Calculated properties

* MoWSe$_4$ (Pmma), +0.5% biaxial strain parallel to (001): GFN1-xTB (tight binding) volume 19.5 Å³/atom
* CuCs$_2$SbF$_6$ (P4/mmm), under 5 GPa: PET-OMAD-S (machine-learned potential) volume 16.5 Å³/atom
* Al$_2$GaInSb$_4$ (P$\bar{4}$m2): PET-OMAD-S+D3(BJ) (machine-learned potential) volume 29.2 Å³/atom
* CoMnSr$_2$O$_6$ (P4/mmm), -1.6% biaxial strain parallel to (100): LDA volume 10.2 Å³/atom
* V2AlC MAX phase (P63/mmc), +2% uniaxial strain along [0001]: r2SCAN volume 12.0 Å³/atom
* SiO$_2$ (Fddd), +1% biaxial strain parallel to (001): BLYP volume 14.5 Å³/atom; vs measured: unstrained SiO2 (P3221): volume 12.55 Å³/atom (diffraction)
* WSnO$_5$ (I4mm): PET-OMat-S (machine-learned potential) volume 19.3 Å³/atom
* ZrTiO4 (C2/m): PET-MAD-S 1.6+D3(BJ) (machine-learned potential) volume 12.7 Å³/atom
* InBN$_2$ (P3m1), under 4 GPa: MACE-MPA-0 (machine-learned potential) volume 10.4 Å³/atom
* Zr$_4$Hf$_4$C$_3$N$_5$ (Cm): PET-MAD-S 1.6 (machine-learned potential) volume 12.2 Å³/atom
* Zn$_2$Mg$_5$O$_7$ (R$\bar{3}$m): rigid-ion Morse (force field) volume 9.4 Å³/atom
* antiperovskite SnCa$_3$O: SevenNet-l3i5 (machine-learned potential) volume 22.8 Å³/atom; vs measured: volume 22.59 Å³/atom (diffraction)
* Al$_2$In$_2$AuCo (R$\bar{3}$m): MACE-MPA-0 (machine-learned potential) volume 19.8 Å³/atom
* Ti$_2$HfN$_3$ (P$\bar{3}$m1): PBEsol volume 10.0 Å³/atom
* Si$_3$GeSn$_2$ (Imm2), uniaxially strained by -2% along [010]: GFN1-xTB (tight binding) volume 25.3 Å³/atom
* MnO (R$\bar{3}$m), uniaxially strained by +2% along [11$\bar{2}$0]: rigid-ion Morse (force field) volume 11.0 Å³/atom; vs measured: unstrained MnO (Fm-3m): volume 10.97 Å³/atom (diffraction)